First-principles data

## Cu3Au-type MnNi₃, under biaxial strain of -1.6% in the (001) plane
HSE12s results
volume per atom: 13 Å3/atom
expt.: unstrained MnNi3 (Pm-3m): volume 11.60 Å³/atom (diffraction)

## ZrSn2S3Se3 (P3m1), +1.5% uniaxial strain along [11-20]
DFT (LDA) results
volume per atom: 23 Å3/atom

## Cl3 Cs1 In1 (R3̄)
DFT-PBEsol results
volume per atom: 32 Å3/atom

## Po2 Rb3 Se2 Ta1 (Fmm2)
DFT-PBEsol results
volume per atom: 40 Å3/atom

## Cu2 Si2 Yb1 (I4/mmm)
DFT-HSE06 results
volume per atom: 16 Å3/atom

## Cs1 F6 Ga1 Sn1 (P1)
PET-MAD-S 1.6+D3(BJ) (machine-learned potential) results
volume per atom: 18 Å3/atom

## Cd2 Hg3 Te5 (R3m), under biaxial strain of -3% in the (0001) plane
N12 results
volume per atom: 34 Å3/atom

## C2 W1 Zr1 (P6̄)
DFT-HSE06 results
volume per atom: 12 Å3/atom

## Nb2Pd3 (Immm)
r2SCAN+SOC results
volume per atom: 16 Å3/atom

## Cd1 Mg1 O2 (R3m), under biaxial strain of +1.2% in the (0001) plane
DFT-r2SCAN results
volume per atom: 14 Å3/atom

## Ta4NiAl (I422)
rMS-RPBEl results
volume per atom: 16 Å3/atom

## AuInO2 (R-3m)
DFT-r2SCAN results
volume per atom: 15 Å3/atom

## Nb2Se (P4/nmm)
HSE06+D3(BJ) results
volume per atom: 17 Å3/atom
expt.: Nb2Se (C2/m): volume 18.51 Å³/atom (diffraction)

## Heusler Co₂MnSb, 6 GPa
DFT-HSE06 results
volume per atom: 13 Å3/atom

## C3 Mo1 Ta2 W1 (R3m)
DFT-r2SCAN results
volume per atom: 12 Å3/atom

## Cd1 S2 Zn1 (P3m1), under biaxial strain of -1% in the (0001) plane
MACE-MPA-0 (machine-learned potential) results
volume per atom: 23 Å3/atom

## Al2 Mo3 (P4/mbm)
PET-MAD-S 1.6 (machine-learned potential) results
volume per atom: 15 Å3/atom

## Au2Zn3 (R-3m)
DFT-HSE06 results
volume per atom: 16 Å3/atom

## As3 Ga2 In2 Sb1 (P3m1), -0.8% [11̄00] uniaxial strain
r2SCAN50 results
volume per atom: 26 Å3/atom

## Ge3 Mg1 S2 Se2 (R3̄m)
HISS results
volume per atom: 21 Å3/atom

## Ag2 Ba1 S4 Sn1 (I222)
SevenNet-0 (machine-learned potential) results
volume per atom: 26 Å3/atom
expt.: volume 24.78 Å³/atom (diffraction)

## Ga4 Nb1 Zr1 (F4̄3m)
PET-MAD-S 1.6 (machine-learned potential) results
volume per atom: 16 Å3/atom

## Ca1 I4 Li2 (C2/m)
PET-OMat-S (machine-learned potential) results
volume per atom: 38 Å3/atom

## As1 Ga6 N2 P3 (P3m1), under biaxial strain of +3% in the (0001) plane
DFT-r2SCAN results
volume per atom: 18 Å3/atom